Calculated properties

1. Co$_3$Cd$_2$B$_2$ (Cmmm, No. 65): r2SCAN computed band-gap energy 0.00 eV
2. GaAlO$_3$ (R3c, No. 161): HSE06 computed band-gap energy 5.89 eV [experiment: GaAlO3 (alloy, R-3c): band gap 6.45 eV (film, XPS energy-loss onset)]